ordered Sn₀.₂₅Ge₀.₇₅ (R3̄)
functional: DFT-PBEsol
formation energy: 0.1 eV/atom

ZrMoN₂ (Pnma), oxygen-for-nitrogen substitution (O_{N}) (next to 3 Mo and 3 Zr), substituted fraction x = 1/16
functional: DFT-r2SCAN
lattice constant a: 5.513 Å
lattice constant b: 3.041 Å
lattice constant c: 10.52 Å
mean distance from the doped site to its 6 nearest neighbours: 2.289 Å
change in volume per atom: 0.084 %

FePdNi₆ (P6̄m2), neutral missing nickel atom (V_{Ni}) (site 1 of 2), 24-atom simulation cell, with respect to the elemental phases
functional: PET-OMat-S (machine-learned potential)
formation energy: 1.3 eV

AgBiOSe (101) (P4/nmm), thickness t = 3.7 Å
functional: DFT-HSE06
ionization energy: 4.8 eV

PbSe (101̄0) (P6₃/mmc), thickness t = 7.3 Å
functional: r2SCAN+rVV10
surface energy: 0.4 J/m2

CuFeSb (P4/nmm)
functional: DFT-HSE06
net magnetic moment: 0.9 μB/atom
experiment: saturation moment per atom 0.5667 μB (polycrystal, 2 K, SQUID magnetometry)

WRuGe₂ (110) (Fm3̄m), thickness t = 4.3 Å
functional: DFT-PBEsol
work function: 4.7 eV

Li2RaGeSe4 (I-42m)
functional: DFT-HSE06
formation energy: -1.3 eV/atom

ordered In₀.₇₅Al₀.₂₅As₀.₇₅Sb₀.₂₅ (Pm)
functional: HISS
calculated widest gap near the Fermi level: 0.888 eV
calculated gap between filled and empty levels: 0.888 eV

MgTl₂Cl₄ (C2/m), oxygen-for-chlorine substitution (O_{Cl}) (2-fold site), O doping level: 12.5%
functional: RS-DDH
calculated widest gap near the Fermi level: 3.499 eV
calculated gap between filled and empty levels: 3.499 eV
net spin moment of the cell: 1 μB
largest spin moment on one atom: 0.857 μB

SrPdZnGe₂ (I4̄m2), platinum-for-palladium substitution (Pt_{Pd}), substituted fraction x = 1/5
functional: DFT-HSE06
remark: doubtful: it includes the strain energy of another functional's geometry
substitution energy: -0.1 eV

FeRhPd (110) (P4/nmm), thickness t = 7.6 Å
functional: DFT-PBEsol
mean distance to the nearest neighbour: 2.526 Å
distance between the film's outermost nuclei: 5.848 Å
shortest distance between two atoms: 2.470 Å

RbAgO₂ (Cmcm)
functional: DFT-HSE06
formation energy: -0.5 eV/atom

Ca6HfS8 (Fm-3m)
functional: WC
remark: doubtful: it includes the strain energy of another functional's geometry
formation energy: -2.1 eV/atom

CrRh₅ (Cmmm)
functional: DFT-PBEsol
bulk modulus: 282 GPa

Y₂Pt₆P (C2/m), neutral missing platinum atom (V_{Pt}) (next to 1 P), supercell of 36 atoms
functional: DFT-r2SCAN
density of states within about 0.4 eV of the Fermi level: 0.385 states/eV per atom

PtNi₃Ge₂ (P4mm)
functional: DFT-PBEsol
bulk modulus: 198 GPa

Zr₄NbN₅ (R3̄m), neutral niobium-on-zirconium antisite (Nb_{Zr}) (site 1 of 2), supercell of 30 atoms
functional: DFT-r2SCAN
mean outward shift of the defect site's first shell of neighbours: 0.041 Å
largest shift of a host atom: 0.201 Å

Ba₆IrPt₂ (R3̄), yttrium-for-barium substitution (Y_{Ba}), substituted fraction x = 1/24
functional: DFT-r2SCAN
density of states within about 0.4 eV of the Fermi level: 0.638 states/eV per atom

CoNiSnSb (Pmma)
functional: DFT-r2SCAN
density of states within about 0.4 eV of the Fermi level: 0.601 states/eV per atom
shear modulus (Hill average): 67.27 GPa
Young's modulus (Hill average): 172.8 GPa
Poisson's ratio (Hill average): 0.284
longitudinal speed of sound in a polycrystal: 5.025 km/s
transverse speed of sound in a polycrystal: 2.758 km/s

ordered W₀.₂₅Mo₀.₇₅Se₂ (Cm)
functional: rev-vdW-DF2
mean distance from Mo to its 6 nearest neighbours: 2.541 Å

Ba2CaIn2Sb4 (C2/m), (010) surface, 5.1 Å film
functional: rev-vdW-DF2
ionization energy: 3.6 eV

Ba₄PoI₄ (110) (C2/m), thickness t = 9.2 Å
functional: N12
remark: doubtful: it includes the strain energy of another functional's geometry
surface energy: 0.3 J/m2

La14InAl (P4/mmm), neutral In-on-La antisite (site 3 of 5), 32-atom cell, from the pure elements
functional: DFT-PBEsol
formation energy: -0.3 eV